Simulation summary

In the lab, MgGeN2 (Pna21) shows a band gap of 4.28 eV (film, optical transmittance). At the HSE06@PBE level, the (11-20) surface of MgGeN2 (P3m1) (4.8 Å film) shows a computed min. direct gap of 2.020 eV.
According to PBEsol, AlBN2 (P3m1, no. 156) has a computed min. direct gap of 5.018 eV.